monoclinic NbAsP [Cm, no. 8], under uniaxial strain of -1.5% in the [010] direction by SevenNet-0 (machine-learned potential) -> mean atomic volume 17.5 Å³/atom
TiWAl [Fmm2], -2.4% uniaxial strain along [010] by PW91 -> mean atomic volume 16.0 Å³/atom
rhombohedral ordered Sn0.25Ge0.375Si0.375 [R3m, no. 160] by PET-OMat-S (machine-learned potential) -> mean atomic volume 25.4 Å³/atom
YAg3 [Fm-3m] by GGA-PBE -> mean atomic volume 20.8 Å³/atom
hexagonal titanium molybdenum telluride (TiMo3Te8) [P-6m2, no. 187] by rVV10 -> mean atomic volume 27.0 Å³/atom
trigonal ordered WS0.5Se1.5 [P3m1, no. 156], under uniaxial strain of -1% in the [1-100] direction by PBE+D3(BJ) -> mean atomic volume 19.0 Å³/atom
FeAu7 [I4/mmm] by EAM (force field) -> mean atomic volume 16.2 Å³/atom
MoSi3C4 [Cm] by MACE-MPA-0 (machine-learned potential) -> mean atomic volume 11.1 Å³/atom
cubic YIn3 intermetallic [Pm-3m, no. 221], under an applied pressure of 10 GPa by PET-OMAD-S (machine-learned potential) -> mean atomic volume 21.1 Å³/atom; vs observed: YIn3 (Pm-3m) at ambient pressure: volume 24.33 Å³/atom (diffraction)
orthorhombic tantalum titanium carbide (Ta3TiC4) [Cmmm, no. 65] by MACE-MPA-0 (machine-learned potential) -> mean atomic volume 10.9 Å³/atom
orthorhombic LiInOTe [Pmm2, no. 25], (001)-plane biaxial strain: +1.6% by DFT-LDA -> mean atomic volume 19.9 Å³/atom
rhombohedral hafnium tungsten carbide (Hf2W2C3) [R-3m, no. 166], under uniaxial strain of +1.5% in the [0001] direction by GGA-PBE -> mean atomic volume 12.9 Å³/atom
anatase-type ZrO2 by GGA-PBEsol -> mean atomic volume 14.2 Å³/atom; vs observed: ZrO2 (P21/c): volume 11.72 Å³/atom (diffraction)
B2 BePd [Pm-3m, no. 221] by MACE-MPA-0 (machine-learned potential) -> mean atomic volume 11.3 Å³/atom; vs observed: volume 11.13 Å³/atom (diffraction)
HfZr3O8 [Pmmm], at 6 GPa by GGA-PBE -> mean atomic volume 10.8 Å³/atom
wurtzite InAs by GGA-PBE -> mean atomic volume 29.4 Å³/atom; vs observed: InAs (F-43m): volume 27.79 Å³/atom (diffraction)
rutile-type SiO2 by GGA-PBEsol -> mean atomic volume 8.0 Å³/atom; vs observed: volume 7.75 Å³/atom (diffraction)
Ti [Fm-3m] by GFN1-xTB (tight binding) -> mean atomic volume 18.3 Å³/atom; vs observed: Ti (P63/mmc): volume 17.66 Å³/atom (diffraction)
tetragonal titanium niobium oxide (TiNbO4) [P-4m2, no. 115], under an applied pressure of 3 GPa by GGA-PBEsol -> mean atomic volume 9.9 Å³/atom
monoclinic ordered Cs0.25K0.75HgSb [P2/m, no. 10], under uniaxial strain of +1.5% in the [100] direction by PET-OMat-S (machine-learned potential) -> mean atomic volume 38.3 Å³/atom
orthorhombic tungsten molybdenum oxide (W2MoO9) [Cmmm, no. 65], (001)-plane biaxial strain: +3% by MACE-MPA-0 (machine-learned potential) -> mean atomic volume 16.5 Å³/atom
monoclinic Si2GeO6 [C2, no. 5], (010)-plane biaxial strain: +0.8% by rigid-ion Morse (force field) -> mean atomic volume 14.0 Å³/atom
monoclinic W2Mo5 intermetallic [C2/m, no. 12], under an applied pressure of 5 GPa by GGA-PBEsol -> mean atomic volume 15.2 Å³/atom
rhombohedral ordered RuGe0.25Si0.75 [R3, no. 146], under uniaxial strain of -0.75% in the [0001] direction by MACE-MPA-0 (machine-learned potential) -> mean atomic volume 13.5 Å³/atom
monoclinic silver copper tin selenide (AgCuSnSe3) [Cm, no. 8], under uniaxial strain of +0.75% in the [100] direction by PBE+D3 -> mean atomic volume 25.5 Å³/atom
BaHfH6 [R-3m] by PET-OMAD-S (machine-learned potential) -> mean atomic volume 8.8 Å³/atom
rhombohedral ordered CdS0.8Te0.2 [R3m, no. 160] by GGA-PBEsol -> mean atomic volume 26.6 Å³/atom
hexagonal ordered Mo0.5W0.5STe [P-6m2, no. 187] by optB88-vdW -> mean atomic volume 22.4 Å³/atom
orthorhombic sodium potassium sulfide (Na2KS3) [Amm2, no. 38], under uniaxial strain of +0.75% in the [100] direction by GGA-PBE -> mean atomic volume 25.9 Å³/atom
trigonal Ga2NP [P3m1, no. 156] by PET-OMat-S (machine-learned potential) -> mean atomic volume 16.1 Å³/atom
Ni2Cu5 [R-3m] by DFT-LDA -> mean atomic volume 10.6 Å³/atom
rhombohedral ordered AlP0.8As0.2 [R3m, no. 160] by GFN1-xTB (tight binding) -> mean atomic volume 21.5 Å³/atom